Calculations on orthorhombic FeMo2 [Fmmm] (+2% uniaxial strain along [001]) with DFT-PBE yield a unit-cell parameter a of 3.127 angstrom, a b lattice parameter of 4.256 angstrom, a lattice parameter c of 13.12 angstrom, a ρ_calc of 9.423 g/cc, a ⟨dNN⟩ of 2.634 angstrom and a shortest Fe–neighbor distance in the first coordination shell of 2.634 angstrom. When unstrained Al2MgO4 (Fd-3m) is measured, the volume is 9.87 Å³/atom (diffraction). With PET-MAD-S 1.6 (machine-learned potential), we obtain for rhombohedral Al2MgO4 [R3m] (-1% biaxial strain in the (0001) plane) a V/N of 9.2 A^3/atom.